Simulation summary

orthorhombic TaAu2Pd in Pmmn / vdW-DF / heat of formation -0.11 eV atom⁻¹
tetragonal BeCu2TiSe4 in I-42m / PET-OMAD-S (machine-learned potential) / compression modulus 74 GPa
Sn2HfS4Se2 in C2/m, on the lattice of Sn2PtS4Se2 / HSE06+D3(BJ) / calculated min. direct gap 1.057 eV
MnRu2PdCo2 in P4mm / SevenNet-l3i5 (machine-learned potential) (remark: not the ground state) / G_H 90.77 GPa / E_VRH 223.3 GPa / elastic stiffness constant C11 313.6 GPa / elastic stiffness constant C12 -25.10 GPa / elastic stiffness constant C13 106.8 GPa / elastic stiffness constant C33 248.1 GPa
trigonal Au3CuIn2 in P3m1 / PET-OMat-S (machine-learned potential) / compression modulus 70 GPa
tetragonal PbS in I4/mmm / rev-vdW-DF2 / G_H 31.43 GPa / E_VRH 79.56 GPa / isotropic Poisson ratio (VRH) 0.266; vs experiment: PbS (Fm-3m): Poisson's ratio = 0.27 (polycrystal, PECS sintered); PbS (galena, Fm-3m): shear modulus = 31.9 GPa (single crystal, 298 K), Young's modulus = 71.5 GPa
alpha-Ta2C in P-3m1 / AM05 / volume 13.6 Å^3/atom; vs experiment: volume = 13.77 Å³/atom (293 K, diffraction)
Co3GaC in Pm-3m / MACE-MPA-0 (machine-learned potential) / lowest zone-center optical phonon frequency (negative if imaginary) 100.2 cm⁻¹
hexagonal YTiZr6 in P-6m2 / r²SCAN / volume 23.6 Å^3/atom
orthorhombic ScGa2YN4 in Pmm2 / MVS / median of the optical transition energies 6.504 eV
rhombohedral LuCuO2 in R-3m / r²SCAN / heat of formation -2.58 eV atom⁻¹
vacancy-ordered double perovskite K2SnI6 in Fm-3m / r²SCAN / a 11.63 Å / theoretical density 4.048 g/cm³ / average nearest-neighbor distance 3.147 Å / shortest Sn–X distance (X any atom) 2.871 Å